First-principles data

## KInBr4 (space group Pnna)
r2SCAN+rVV10 results
mean atomic volume: 35 Å3/atom
expt.: volume 35.49 Å³/atom (diffraction)

## Ba3Cr2O8 (space group C2)
r2SCAN+U results
mean atomic volume: 16 Å3/atom
expt.: Ba3Cr2O8 (R-3m): volume 15.68 Å³/atom (296 K, diffraction)

## ZnTe (space group R3m)
PBE results
mean atomic volume: 27 Å3/atom
expt.: ZnTe (F-43m): volume 28.22 Å³/atom (diffraction)

## Li6Sb (space group Immm)
PBE results
mean atomic volume: 19 Å3/atom

## BaLaO2Br (space group Cmcm)
r2SCAN+D3 results
mean atomic volume: 24 Å3/atom

## YCoSi2 (space group Cmcm)
PBEsol results
mean atomic volume: 16 Å3/atom

## Ti2NbMo (space group Fm-3m)
PBE results
mean atomic volume: 17 Å3/atom

## Ca2C (space group Fm-3m)
r2SCAN+rVV10 results
mean atomic volume: 20 Å3/atom

## ZrIr3B (space group Pm-3m)
PBE results
mean atomic volume: 15 Å3/atom

## Ca5Ni9Sn2B2 (space group P-6m2)
r2SCAN results
mean atomic volume: 15 Å3/atom

## La2EuS4 (space group I-42d)
r2SCAN results
mean atomic volume: 24 Å3/atom

## K2P3 (space group Fmmm)
LAK results
mean atomic volume: 29 Å3/atom

## Ti2Be (space group P4/mmm)
r2SCAN+rVV10 results
mean atomic volume: 15 Å3/atom

## K2CaHfSe4 (space group P2/c)
r2SCAN+rVV10 results
mean atomic volume: 27 Å3/atom

## MgTi2TaN5 (space group Cm)
PBEsol results
mean atomic volume: 11 Å3/atom

## Tb3InN (space group Pm-3m)
PBE results
mean atomic volume: 23 Å3/atom
expt.: volume 22.29 Å³/atom (diffraction)

## Rb2Pd7As4 (space group R-3m)
PBEsol results
mean atomic volume: 21 Å3/atom

## PuVB4 (space group Cmmm)
PBE results
mean atomic volume: 10 Å3/atom

## HfFe6Ga6 (space group Immm)
r2SCAN results
mean atomic volume: 14 Å3/atom

## (H3O)Li2(HF)2(HF2)F2 (space group P21/c)
r2SCAN+rVV10 results
mean atomic volume: 8 Å3/atom

## Rb2ZrF6 (space group P-3m1)
r2SCAN+U results
mean atomic volume: 17 Å3/atom
expt.: volume 17.60 Å³/atom (diffraction)

## Fe2ZnAl5 (space group Pnnm)
r2SCAN results
mean atomic volume: 16 Å3/atom

## Sn2P2Se6 (space group P21/c)
r2SCAN+rVV10 results
mean atomic volume: 26 Å3/atom
expt.: volume 25.23 Å³/atom (diffraction)

## CuV2O6 (space group P4/mmm)
r2SCAN results
mean atomic volume: 27 Å3/atom

## YCrO3 (space group Pnma)
PBE+U results
mean atomic volume: 11 Å3/atom

## ZnCN2 (space group Fdd2)
r2SCAN+rVV10 results
mean atomic volume: 13 Å3/atom
expt.: ZnCN2 (I-42d): volume 13.16 Å³/atom (293 K, diffraction)

## TiBe2C2 (space group P-3m1)
r2SCAN results
mean atomic volume: 8 Å3/atom

## Ca4Pd2Pt3Au3 (space group C2/m)
r2SCAN results
mean atomic volume: 20 Å3/atom

## Li4Al3F13 (space group P-43m)
PBE results
mean atomic volume: 27 Å3/atom

## Cu2CdHfTe4 (space group P-42m)
r2SCAN+rVV10 results
mean atomic volume: 29 Å3/atom

## KLiZrF6 (space group P-31c)
PBE results
mean atomic volume: 17 Å3/atom

## Ag2(HF2)F5 (space group C2)
r2SCAN results
mean atomic volume: 14 Å3/atom